K4ThMo4O16 (I41/a): theory against experiment

Volume
- expt.: 17.54 Å³/atom (293 K, diffraction)
- calculated, r2SCAN meta-GGA: 17.76 Å³/atom